## Si [I4/mmm]
optB88-vdW results
volume: 16 Å^3/atom
experimental value: Si (Fd-3m): volume = 20.02 Å³/atom (diffraction)

## Pd6CuAu [P2/m]
r2SCAN results
volume: 15 Å^3/atom